Calculated properties

GW (G₀W₀@PBEsol) predicts that hexagonal close-packed aluminum (uniaxially strained by +1.6% along [0001]) has a calculated band gap of 0.00 eV. When unstrained Al (phase not stated) is measured, the band gap is 0 eV (a metal, no gap).

PBEsol predicts that Mg3ZnO4 (space group Pmmm) (at 12 GPa) has a cell volume per atom of 8.9 Å³/atom.

HSE06 gives RbLi₂PS₄ (space group I-42m) an electron effective mass of 0.61 m₀.

PET-MAD-S 1.6 (machine-learned potential) predicts that ordered Sn₀.₅Si₀.₂₅Ge₀.₂₅ (space group Imm2) has a cell volume per atom of 28.1 Å³/atom.

PBEsol predicts that silica (SiO₂) (space group Cc) (+1.6% (010) biaxial strain, out-of-plane dimension fixed) (remark: without LO-TO splitting) has a top zone-centre optical mode of 1223 1/cm. Experimentally, unstrained SiO2 (P42/mnm) has a highest zone-centre phonon of 966.2 cm⁻¹ (Raman).

LDA predicts that AuBS₂ (space group I-42d) has a reciprocal of the direction-averaged inverse hole effective mass of 0.582 m₀.

r2SCAN predicts that Ni₂IrPtSi₂ (space group P3m1) has a density ρ of 11.76 g/cm3, an average nearest-neighbor distance ⟨d_NN⟩ of 2.331 Å, a cell length a of 3.878 Å, a lattice parameter c of 6.078 Å and a mean Ir-site bond distance (CN = 10) of 2.627 Å.

HSE06+D3(BJ) gives F (space group I4/m) a wavenumber of the lowest-lying optical phonon at the Brillouin zone centre (negative if imaginary) of -33.29 1/cm.

MACE-MPA-0 (machine-learned potential) gives BaSrZr2O6 (space group P-6m2) (remark: doubtful: the cell and its end members may not have kept one structure) an E_mix (ref. BaZrO₃ and SrZrO₃, both P63/mmc) of 4.639 meV/atom.

PET-OMat-S (machine-learned potential) predicts that ferroelectric lithium tantalate (uniaxially strained by -1.5% along [0001]) has a strain energy of 1.542 meV/atom and a σ_uniaxial (tensile > 0) of -3.111 GPa.

r2SCAN50 predicts that CdNaP (space group P6₃/mmc) has a calculated band gap of 3.33 eV.

HSE06 gives Au2MgSiSe2Te2 (space group C2) (on the lattice of Au2CdSiSe2Te2) a calculated band gap of 1.55 eV.

PBEsol predicts that NaMgTlF4 (space group I4mm) has an ε_∞ (isotropic average) of 2.708, a n_∞ (orientational average) of 1.646 and a n_e − n_o of -0.074.

LDA gives AgY₂Si (space group Amm2) a heat of formation of -0.60 eV/atom.

GFN1-xTB (tight binding) predicts that Ge₄C (space group R3m) (+1% equibiaxial strain in (0001)) has a calculated band gap of 0.00 eV.

r2SCAN gives HfMo3 (space group P4/mmm) a cell volume per atom of 16.7 Å³/atom.

HSE06 predicts that Sr₃BPO₃ (space group P6₃/mmc) has a calculated E_g (direct) of 3.177 eV.

r2SCAN gives Al₃CuRh₂ (space group P3m1) an e-ph resistivity at 300 K (I ∥ ab) of 15.84 μΩ cm, a phonon-induced electrical resistivity in the c direction at 300 K of 59.60 μΩ cm, an electron-phonon mass enhancement parameter λ of 0.372 and an electronic mean free path at T = 300 K of 6.477 nm.

HSE06 predicts that Al₂PAsO₈ (space group Cmmm) (+1.2% [001]/[100] shear strain) has a calculated band gap of 4.13 eV.

HSE06+BSE gives ZnSr₂O₂Br₂ (space group C2/m) (+1% (100) biaxial strain, out-of-plane dimension fixed) a refractive index at 589 nm including excitonic effects of 2.048.

PBEsol gives Hg3Zn2Se2Te3 (space group R3m) (remark: without LO-TO splitting) a top zone-centre optical mode of 212 1/cm.

r2SCAN+SOC predicts that barium thiosilicate (Ba₂SiS₄) (space group P2₁/m) has a cell volume per atom of 27.3 Å³/atom.

rev-vdW-DF2 predicts that GaAl₂As₂Bi (space group Cm) has a cell volume per atom of 26.2 Å³/atom.

HSEsol predicts that BiRb₂CsF₆ (space group R3) (-0.5% equibiaxial strain in (0001)) has a calculated E_g (direct) of 6.224 eV, a strain energy of 0.169 meV/atom and a direction-averaged in-plane stress σ_ip (positive for tension) of -0.235 GPa.

r2SCAN predicts that zinc orthovanadate (Zn₃V₂O₈) (space group P-1) (external pressure of 5 GPa) has a wavenumber of the lowest-lying optical phonon at the Brillouin zone centre (negative if imaginary) of 37.29 1/cm.

PBEsol gives half-Heusler GaPtTa (remark: doubtful) a reciprocal of the direction-averaged inverse hole effective mass of 0.251 m₀.

r2SCAN predicts that Pb3SnTe4 (space group R-3m) has a calculated band gap of 0.82 eV.

MACE-MPA-0 (machine-learned potential) gives antiperovskite tetramanganese nitride a cell volume per atom of 10.4 Å³/atom. Measurements on it find a volume of 11.57 Å³/atom (diffraction).

r2SCAN gives LiCd2InTe2Se2 (space group Fmm2) an electron effective mass of 0.16 m₀.

PBEsol predicts that RuCo3Ni2 (space group P3m1) has a magnetic moment per atom of 0.94 Bohr magnetons per atom.

PBEsol gives Cd₅SrSe₆ (space group C2/m) a Voigt–Reuss–Hill shear modulus of 28.52 GPa, a polycrystalline Young's modulus (Hill) of 74.06 GPa, a largest normal-mode wavenumber at the simulation cell's Brillouin-zone center of 183.9 1/cm, a Poisson's ratio (Hill) of 0.298, a longitudinal wave speed c_L in a polycrystal of 3.872 km s⁻¹ and a polycrystalline transverse sound velocity of 2.075 km s⁻¹.

PBEsol gives titanium dioxide (TiO₂) (space group I4/mmm) a density ρ of 1.774 g/cm3, an average nearest-neighbor distance ⟨d_NN⟩ of 1.805 Å, a cell length a of 10.05 Å, a lattice parameter c of 5.916 Å and a mean Ti-site bond distance (CN = 4) of 1.805 Å. Measurements on TiO2 (tetragonal) find a density of 4.27 g/cm³.